Q: What does EAM (force field) give for Ni₃PdPt₄ [I4/mmm]?
A: The volume per atom is 13.2 Å^3/atom.

Task: estimate the PET-MAD-S 1.6 (machine-learned potential) result for K4Au4SnSi [C2].
Answer: formation energy from the elements -0.30 eV per atom

Task: estimate the r²SCAN+SOC result for CdS [I4̄m2] (lattice fixed to that of MnS).
Answer: computed energy band gap 1.88 eV
Experimentally, unstrained CdS (P63mc) has a band gap of 2.42 eV (bulk).

Q: What does HSE give for SV [I4₁md]?
A: The computed energy band gap is 0.00 eV.

Task: estimate the PBEsol+SOC result for C₆CrNb₂Ta₃ [P3m1] (uniaxial strain ε = -4.5% along [11̄00]).
Answer: DOS within ~0.4 eV of EF 0.407 states/eV per atom, maximum site-projected spin moment 1.538 μ_B and maximum on-site orbital magnetic moment (absolute value) 0.003 μ_B

Task: estimate the DFT-LDA result for β-cristobalite SiO2 [I-42d] (+1.2% biaxial strain in the (100) plane) (remark: doubtful).
Answer: hole effective mass mh* harmonically averaged over directions 9.033 m₀

Task: estimate the MS1 result for Ag₃Co₃W₂ [Amm2] (under 2.5 GPa).
Answer: volume per atom 13.9 Å^3/atom

Q: What does PET-OMat-S (machine-learned potential) give for F₆SrTi [Fm3̄m] (remark: without LO-TO splitting)?
A: The ω_max(Γ) is 617 cm-1.

Q: What does RS-DDH give for ordered CaHf₀.₅Ti₀.₅O₃ [I4/m]?
A: The computed smallest valence-to-conduction band gap at the same k-point is 4.867 eV.

Task: estimate the GGA-PBEsol result for Al₂FePd [P4/mmm] (lattice fixed to that of FeNiAl₂).
Answer: mean distance to the closest neighbouring atom 2.430 Å and average nearest-neighbor distance at the 14-coordinate Pd site 2.676 Å

Q: What does HSE give for Ge₄MnS₅ [I4] (in the ferromagnetic phase)?
A: The computed energy band gap is 0.65 eV.

Task: estimate the r²SCAN result for PdPt₃Y₂Zn₂ [P3m1].
Answer: bulk modulus B 129 GPa

Task: estimate the MS1 result for InMn₂Rh₃ [P4/mmm] (remark: doubtful).
Answer: refractive index n (λ = 589 nm) 2.653

Task: estimate the mTASK result for AuGeInS₂Se₂ [C2] (uniaxial strain ε = +1.6% along [100]).
Answer: electron effective mass m* 0.23 m₀

Q: What does r²SCAN give for Al₂Rh₂Si [P3̄m1] (lattice fixed to that of Co₂Al₂Si)?
A: The bulk modulus B is 341 GPa.

Q: What does r²SCAN+D3(BJ) give for InSb₂Se₄ [C2/m] (C2/m atomic arrangement with 47% mixed pairs)?
A: The DOS within ~0.4 eV of EF is 0.301 states/eV per atom and the energy measured from that of the C2/m ordering with an unlike-pair fraction of 40% is -3.354 meV/atom.

Q: What does HSE give for Cd3Hg2ZnTe6 [P3m1] (+1.6% biaxial strain in the (0001) plane)?
A: The lattice constant a is 4.658 Å, the c lattice constant is 22.38 Å, the mass per unit volume is 6.198 g cm⁻³, the mean distance to the closest neighbouring atom is 2.815 Å, the minimum first-shell coordination distance d_min of Te is 2.676 Å and the longest Te–X distance (X = first-shell neighbor) is 2.852 Å.

Q: What does HSE give for Ta₃W₅ [R32] (remark: doubtful: it includes the strain energy of another functional's geometry)?
A: The formation energy from the elements is 0.04 eV per atom.

Q: What does HSE06+D3 give for C₂H₆N₁₀S₂ [P1̄]?
A: The volume per atom is 10.7 Å^3/atom.

Q: What does HSE give for delafossite YCuO2 [R-3m] (+1% biaxial strain in the (0001) plane)?
A: The computed energy band gap is 3.95 eV.
Experimentally, unstrained YCuO2 (phase not stated) has an optical gap of 3.5 eV.

Task: estimate the M06-2X result for O₃SnZn [I4/mcm].
Answer: computed smallest valence-to-conduction band gap at the same k-point 5.506 eV
Experiment gives O3SnZn (R-3) an optical gap of 3.7 eV (at an unstated temperature, by optical absorption).

Task: estimate the GGA-PBEsol result for Ca₂InPt₂ [Immm].
Answer: θD^el 235.5 K

Q: What does MACE-MPA-0 (machine-learned potential) give for Au2CdGeSe4 [Amm2] (remark: without LO-TO splitting)?
A: The ω_max(Γ) is 198 cm-1.

Q: What does r²SCAN give for Hf2Co3Zn [P-3m1]?
A: The magnetization M is 0.19 Bohr magnetons per atom.

Task: estimate the optPBE-vdW result for GePd₇ [Fm3̄m].
Answer: formation energy from the elements -0.18 eV per atom

Task: estimate the MACE-MPA-0 (machine-learned potential) result for TaMoNi12Ga2 [I4/mmm].
Answer: bulk modulus B 202 GPa

Q: What does HSE give for GeN₈Si₂Ti₃ [Cm] (under 10 GPa)?
A: The lattice constant a is 10.13 Å, the length of lattice vector b is 5.723 Å, the c lattice constant is 5.635 Å, the mass per unit volume is 4.786 g cm⁻³, the mean distance to the closest neighbouring atom is 1.820 Å and the d_avg (Ti site to first-shell neighbours) is 1.984 Å.

Task: estimate the WC result for ordered Mg₀.₂₅Hg₀.₅Zn₀.₂₅Se [R3m] (remark: doubtful: the gap is so narrow that the bands may be inverted).
Answer: hole effective mass mh* harmonically averaged over directions 0.068 m₀

Task: estimate the rMS-RPBEl result for AlAuMnNi [Pmmm] (lattice fixed to that of MnRhNiAl).
Answer: DOS within ~0.2 eV of EF 0.500 states/eV per atom, average Fermi velocity 4.980 10⁵ m/s, spin polarisation in the vicinity of the Fermi level -38.21 % and maximum site-projected spin moment 3.628 μ_B

Q: What does r²SCAN give for CoCrO₄Ru [Imma]?
A: The magnetization M is 0.06 Bohr magnetons per atom.

Task: estimate the GGA-PBEsol result for CsO₅RbSb₂ [P1] (lattice fixed to that of CsRbBi₂O₅).
Answer: mean distance to the closest neighbouring atom 2.158 Å and average nearest-neighbor distance at the 5-coordinate Sb site 2.163 Å

Task: estimate the DFT-LDA result for NbSe₆Te₂W₃ [P6̄m2] (+1.6% strain along [11̄00], no Poisson relaxation).
Answer: DOS within ~0.4 eV of EF 0.258 states/eV per atom